Simulation summary

Calculations on CdS₄Zn₃ in P4̄3m with HSE06+BSE yield an index of refraction n at a wavelength of 589 nm accounting for electron-hole attraction of 2.573.

Calculations on As₃SSc₄ in Cmmm ((001) biaxial strain, ε∥ = +2%, ε⊥ = 0) with r2SCAN yield a lowest zone-center optical phonon frequency (negative if imaginary) of 113.1 cm-1.

With r2SCAN, we obtain for brownmillerite Sr2In2O5 in Ima2 (-1% uniaxial strain along [001]) (remark: without LO-TO splitting) a top zone-centre optical mode of 697 cm-1.

Calculations on PRh in Cmcm with PET-OMAD-S (machine-learned potential) yield an atomic volume of 14.9 Å³ per atom.

With SOGGA, we obtain for RbZn4P2Bi in R-3m a density of states within about 0.2 eV of the Fermi energy of 0.180 states/eV per atom.

With LDA (VWN), we obtain for Ta2Au2In in I4/mmm a calculated bandgap energy of 0.00 eV.

Calculations on GaAlAsSb in Pmm2 with PBEsol yield a lowest zone-center optical phonon frequency (negative if imaginary) of 62.27 cm-1, an average lattice thermal conductivity at 300 K of 29.14 W/(m·K) and an isotopically pure lattice thermal conductivity κ_pure at 300 K, averaged over x, y and z of 29.56 W/(m·K).

In the lab, RbH (Fm-3m) shows an optical gap of 4.91 eV (at an unstated temperature, by optical transmission). With r2SCAN0, we obtain for rock-salt RbH in Fm-3m a calculated bandgap energy of 4.88 eV.